Calculated properties

- Ba1 Fe2 P2 (I4/mmm), at 5 GPa: DFT (PBEsol) DOS near EF (about ±0.2 eV) 0.492 states/eV per atom
- B2 AgZn, +2% uniaxial strain along [111], other dimensions held: PBE+SOC DOS near EF (about ±0.2 eV) 0.243 states/eV per atom, mean carrier speed at the Fermi energy 14.67 10⁵ m/s
- Co1 Cu2 Ni1 (P3m1), -2.4% biaxial strain in the (0001) plane, other dimensions held: DFT (PBEsol) DOS near EF (about ±0.2 eV) 0.639 states/eV per atom, spin polarisation near the Fermi level -33.60 %, largest atomic spin magnetic moment 1.612 μB, E_strained − E_unstrained 22.46 meV atom⁻¹, average in-plane stress (tensile positive) -13.65 GPa
- Ge1 Hf1 Nb1 Si1 (Pmmm), at 10 GPa: BLYP DOS near EF (about ±0.2 eV) 0.393 states/eV per atom
- Hf1 Sr1 Te6, 2D form: DFT (PBE) DOS near EF (about ±0.2 eV) 0.385 states/eV per atom
- Mo1 Pt1 Se4 (P2/m), at 1 GPa: optB88-vdW DOS near EF (about ±0.2 eV) 0.626 states/eV per atom
- Al1 As1 (R-3m), on the lattice of AlSb: DFT (r2SCAN) DOS near EF (about ±0.2 eV) 0.522 states/eV per atom, mean carrier speed at the Fermi energy 11.25 10⁵ m/s
- C1 Mo1 Si1 (I4mm): DFT (PBEsol) DOS near EF (about ±0.2 eV) 0.403 states/eV per atom, mean carrier speed at the Fermi energy 4.799 10⁵ m/s
- ordered WSe0.5Te1.5, 2D form, -0.75% biaxial strain in its plane: DFT (PBEsol) (remark: doubtful) DOS near EF (about ±0.2 eV) 0.142 states/eV per atom
- NiAs-type MoN, -1.2% uniaxial strain along [0001]: DFT (LDA) DOS near EF (about ±0.2 eV) 0.442 states/eV per atom, mean carrier speed at the Fermi energy 7.179 10⁵ m/s, E_strained − E_unstrained 2.906 meV atom⁻¹, uniaxial tensile stress (negative in compression) -8.301 GPa
- CeRhCd2In3 (P-4m2): DFT (LDA) DOS near EF (about ±0.2 eV) 1.214 states/eV per atom, spin polarisation near the Fermi level 53.93 %, largest atomic spin magnetic moment 0.585 μB
- TaMoNbWN4 (Pmm2), +1.5% shear strain between [100] and [010]: DFT (r2SCAN) DOS near EF (about ±0.2 eV) 0.383 states/eV per atom, E_strained − E_unstrained 1.273 meV atom⁻¹, shearing stress 2.615 GPa
- body-centered cubic Li: AM05 DOS near EF (about ±0.2 eV) 0.477 states/eV per atom, mean carrier speed at the Fermi energy 8.408 10⁵ m/s, arithmetic mean of the Voigt and Reuss shear moduli 4.15 GPa, isotropic Young's modulus in the Voigt–Reuss–Hill (VRH) scheme 11.17 GPa, C11 12.39 GPa, C12 12.03 GPa; vs measured: shear modulus = 4.4 GPa (Voigt-Reuss-Hill average of measured elastic constants), Young's modulus = 11.4 GPa (β (bcc, A2)), C11 = 13.3 GPa (298 K, EBSD-coupled nanoindentation), C12 = 11.44 GPa (bcc, single crystal, 298 K)
- Sn3SiGe4 (P-43m): DFT (PBE) (remark: doubtful) DOS near EF (about ±0.2 eV) 0.037 states/eV per atom
- hcp Mg, -1.5% biaxial strain in the (10-10) plane: PBE+D3(BJ) DOS near EF (about ±0.2 eV) 0.376 states/eV per atom, E_strained − E_unstrained 3.147 meV atom⁻¹, average in-plane stress (tensile positive) -1.498 GPa
- Pt1 Ru1 (P-6m2), at 6 GPa: rev-vdW-DF2 DOS near EF (about ±0.2 eV) 1.381 states/eV per atom, mean carrier speed at the Fermi energy 3.635 10⁵ m/s
- Ga2 Hg2 Mn1 (Fmmm), -3.6% biaxial strain in the (001) plane: DFT (PBE) (remark: not the ground state) DOS near EF (about ±0.2 eV) 0.492 states/eV per atom, spin polarisation near the Fermi level -86.78 %, largest atomic spin magnetic moment 1.253 μB
- Co1 Fe7 (Im-3m), +2% biaxial strain in the (001) plane: DFT (r2SCAN) DOS near EF (about ±0.2 eV) 0.609 states/eV per atom, spin polarisation near the Fermi level -58.74 %, largest atomic spin magnetic moment 2.750 μB, E_strained − E_unstrained 4.340 meV atom⁻¹, average in-plane stress (tensile positive) 3.619 GPa
- GaAl2 (Cmcm): WC DOS near EF (about ±0.2 eV) 0.394 states/eV per atom
- Cl1 Cs2 P1 Sn1 (P-6m2), on the lattice of Cs2TiPCl: revTPSS (remark: doubtful) DOS near EF (about ±0.2 eV) 0.412 states/eV per atom
- Ba1 Sb2 (P2_1/m), +2.4% uniaxial strain along [001]: DFT (PBE) (remark: doubtful) DOS near EF (about ±0.2 eV) 0.134 states/eV per atom
- Ag1 Co1 Cu1 Sn1 (F-43m), at 5 GPa: DFT (PBE) DOS near EF (about ±0.2 eV) 0.663 states/eV per atom, mean carrier speed at the Fermi energy 4.755 10⁵ m/s, spin polarisation near the Fermi level -28.02 %
- Nb1 O6 Sr2 Ti1 (P4/mmm), +1.5% shear strain between [110] and [001]: DFT (PBE) DOS near EF (about ±0.2 eV) 0.204 states/eV per atom, E_strained − E_unstrained 0.752 meV atom⁻¹, shearing stress 1.255 GPa
- In1 O3 W1 (Pm-3m), +1.5% uniaxial strain along [001]: LAK (remark: doubtful) DOS near EF (about ±0.2 eV) 0.238 states/eV per atom
- ordered Hf0.5Ti0.5Ge (Amm2): DFT (PBEsol) DOS near EF (about ±0.2 eV) 0.446 states/eV per atom, mean carrier speed at the Fermi energy 4.098 10⁵ m/s
- SnSiS (P4/nmm), at 6 GPa: DFT (PBE) DOS near EF (about ±0.2 eV) 0.222 states/eV per atom
- PtNi3Ga4 (R3): DFT (PBEsol) DOS near EF (about ±0.2 eV) 0.326 states/eV per atom
- ordered Ta0.25Nb0.75C (P-6m2): DFT (LDA) (remark: doubtful) DOS near EF (about ±0.2 eV) 0.420 states/eV per atom
- zinc-blende TaN: DFT (PBEsol) DOS near EF (about ±0.2 eV) 0.614 states/eV per atom, mean carrier speed at the Fermi energy 3.974 10⁵ m/s
- Co3 Fe2 Mn1 (Cmmm): DFT (PBEsol) (remark: doubtful) DOS near EF (about ±0.2 eV) 0.375 states/eV per atom, spin polarisation near the Fermi level 8.59 %
- Nb1 Pt2 Se6 (C2/m): DFT (LDA) DOS near EF (about ±0.2 eV) 0.615 states/eV per atom
- Ge1 Ni1 Pt1 Si1 (Pmn2_1), +1.6% uniaxial strain along [001], other dimensions held: DFT (PBEsol) DOS near EF (about ±0.2 eV) 0.280 states/eV per atom, E_strained − E_unstrained 2.613 meV atom⁻¹, uniaxial tensile stress (negative in compression) 3.685 GPa